| compound | space group | method | static permittivity | experimental value |
|---|---|---|---|---|
| Ba2CaSb2 | P-3m1 | r2SCAN+rVV10 | 17 | - |
| Ba3HBr5 | Amm2 | r2SCAN+rVV10 | 11 | - |
| ThAg2As2 | P-3m1 | r²SCAN | 24 | - |
| thorium oxycarbonate | Amm2 | HSE | 20 | - |
| KSn2SbTe4 | C2/m | r2SCAN+rVV10 | 117 | - |
| TiGeO4 | I41md | r²SCAN | 140 | - |
| molybdic anhydride | P21 | r2SCAN+rVV10 | 19 | MoO3 (Pnma): static permittivity 35 (298 K) |
| KNa2PO4 | I-42m | r2SCAN+rVV10 | 6 | - |
| caesium hexafluoroplatinate(IV) | P-3m1 | r²SCAN | 6 | - |
| Rb2Te5 | C2/m | r2SCAN+rVV10 | 20 | - |
| CsKSe3 | Cmc21 | r2SCAN+rVV10 | 8 | - |
| gallium monosulfide | C2/m | r2SCAN+rVV10 | 9 | GaS (P63/mmc): static permittivity 8.63 (average over crystal directions) |